1. Ca2CuZn2P3 in #194: GGA-PBE calculated density 4.00 g/cm^3, decomposition energy (negative if stable) -1 meV per atom, cohesive energy (E_coh) 3.28 eV per atom
2. YCoTe in #216: r²SCAN+rVV10 calculated Eg 1.06 eV
3. LaAuIn in #189: r²SCAN V/N 25.4 Å3/atom [experiment: volume 24.79 Å³/atom (diffraction)]
4. beta-barium orthotitanate: r²SCAN calculated density 5.16 g/cm^3, decomposition energy (negative if stable) -21 meV per atom, cohesive energy (E_coh) 6.16 eV per atom [experiment: density 5.3 g/cm³ (pycnometric)]
5. Zr2PdAu3Zn2 in P-4m2: GGA-PBE net magnetization 0.00 μB/atom
6. Tl2MgZrSe4 in #121: r²SCAN+rVV10 calculated density 6.28 g/cm^3, cohesive energy (E_coh) 3.96 eV per atom
7. rock-salt zirconium nitride in #225: r²SCAN V/N 12.1 Å3/atom [experiment: volume 11.99 Å³/atom (diffraction)]
8. LiMgPdSb in #216: r²SCAN ΔHf -0.61 eV per atom